DFT results

As1 Br1 Zr1, isolated sheet, under an in-plane biaxial strain of +2% by DFT (PBEsol) (remark: doubtful) -> ionization potential 6.26 eV
F4 Mg1 Ni1 (Cmmm, orthorhombic) by PET-OMat-S (machine-learned potential) -> bulk modulus 100 GPa
HgZnSe2 (P3m1) by SevenNet-l3i5 (machine-learned potential) -> bulk modulus 48 GPa
PdCd (P-6m2) by revPBE -> calculated band gap 0.00 eV
fluorite-type Al₂Cu (Fm3̄m, cubic), ε_biax = -1% in the (001) plane by DFT (PBEsol) (remark: doubtful) -> mean in-plane stress, positive in tension -1.966 GPa
ordered Ge₀.₂₅Si₀.₇₅ (C2, monoclinic) by GFN1-xTB (tight binding) (remark: without LO-TO splitting) -> top optical phonon 468 cm⁻¹ [expt.: Ge0.25Si0.75 (diamond-type random alloy, Fd-3m): highest zone-centre phonon 502 cm⁻¹ (film, 300 K, Raman scattering)]
tin dioxide (C2, monoclinic), ε_biax = -2% in the (001) plane by rigid-ion Morse (force field) -> volume 31.5 Å³ per atom [expt.: unstrained SnO2 (P42/mnm): volume 11.92 Å³/atom (diffraction)]
Mg14CuCoO16 (P4/mmm), -1.5% biaxial strain in the (001) plane by DFT (PBEsol) -> largest spin moment on one atom 2.356 μB, energy relative to the unstrained cell 4.834 meV/atom, mean in-plane stress, positive in tension -5.133 GPa